DFT results

Hf2ZrTi2N5 [Imm2] / r²SCAN / computed E_gap 0.0 eV
quartz-type GeO2 / PBE0@PBE / computed E_gap 5.8 eV [expt.: band gap = 6.6 eV (hexagonal, quartz type)]
ilmenite-type LiNbO3 [R-3] / PBE / computed E_gap 4.0 eV [expt.: LiNbO3 (R3c): band gap = 4.0 eV (approximate value)]
B1 NaBr(001) surface, 8.9 Å film / HSE06@PBE / computed E_gap 5.4 eV [expt.: bulk NaBr (NaCl structure, Fm-3m): band gap = 7.5 eV (approximate value)]
BiSbTe3 [Cm], sheet, 2 layers / PBE+D3(BJ) / computed E_gap 0.5 eV
BiSbS3 [R3m], sheet, 1 layer / GLLB-SC / computed E_gap 1.8 eV
Ti2HfCN2 [I4/mmm], (110) surface, 4.4 Å film / RPBE / computed E_gap 0.0 eV
As4P3Br3 [Cm], sheet, 1 layer / HSE06@PBE / computed E_gap 1.5 eV
K2PtSi2 [P-3m1] / revPBE / computed E_gap 0.0 eV
LaNiZn(10-10) surface [P-62m], 12.3 Å film / PBE / computed E_gap 0.0 eV
SiO2(110) surface [I-4], 12.5 Å film / optB88-vdW / computed E_gap 3.8 eV [expt.: bulk SiO2 (amorphous, fused silica): band gap = 9.0 eV (298 K)]
Cd2P3I [C2/c] / HSE06@PBE / computed E_gap 1.7 eV [expt.: band gap = 1.74 eV (powder)]
ZrTi2SnTe8 [P2/m], sheet, 3 layers / LDA / computed E_gap 0.0 eV
SiC [R-3m], (11-20) surface, 10.8 Å film / r²SCAN / computed E_gap 0.0 eV [expt.: bulk SiC (4H, P63mc): band gap = 3.2 eV (indirect)]
ZnAl2(001) surface [Immm], 8.5 Å film / LDA / computed E_gap 0.0 eV
VNbO4(100) surface [P-421m], 7.0 Å film / PBEsol / computed E_gap 0.0 eV
brucite-type H2FeO2, sheet, 3 layers / HSE06 / computed E_gap 1.6 eV
Pd3P2S8 [P-3m1], sheet, 1 layer / LDA / computed E_gap 1.8 eV [expt.: Pd3P2S8 (P-3m1): optical gap = 2.57 eV (nanostructure, 2 layers, UV-Vis absorption onset)]
BeZnSe2(110) surface [I-42d], 5.8 Å film / HSE06@PBE / computed E_gap 3.0 eV
IrSi2(111) surface [Fm-3m], 13.1 Å film / PBEsol / computed E_gap 0.0 eV
AuCuCd2Pb2 [F222], (110) surface, 4.8 Å film / PBE / computed E_gap 0.0 eV
ScGaN2(10-10) surface [R-3m], 5.4 Å film / optB88-vdW / computed E_gap 0.9 eV
TiPdZn2 [P4/mmm] / PBE / computed E_gap 0.0 eV
TiZnTe4(100) surface [P2/m], 5.9 Å film / LDA / computed E_gap 0.0 eV
Ca2N, (11-20) film, about 9 Å thick / PBE / computed E_gap 0.0 eV
monoclinic NaOH / HSE06 / computed E_gap 4.8 eV
trigonal YOF(0001) surface, 6.3 Å film / revPBE / computed E_gap 4.9 eV [expt.: bulk YOF (R-3m): band gap = 7.2 eV (powder)]
BaSr3Mn4O12 [P-6m2] / PBE (remark: not the ground state) / computed E_gap 0.6 eV
HP3-SiS2 / GLLB-SC / computed E_gap 5.5 eV
MgZnO2(11-20) surface [R-3m], 9.1 Å film / HSE06 / computed E_gap 2.6 eV [expt.: Mg0.5Zn0.5O (alloy): band gap = 4.5 eV (film, metastable solid solution)]
InSbSe3 [R3m], sheet, 2 layers / HSE06@PBE / computed E_gap 0.9 eV [expt.: bulk InSbSe3 (α, orthorhombic): band gap = 1.1 eV]
A-type Y2O3(0001) surface, 11.6 Å film / WC / computed E_gap 4.2 eV [expt.: bulk Y2O3 (cubic, Ia-3): band gap = 5.6 eV]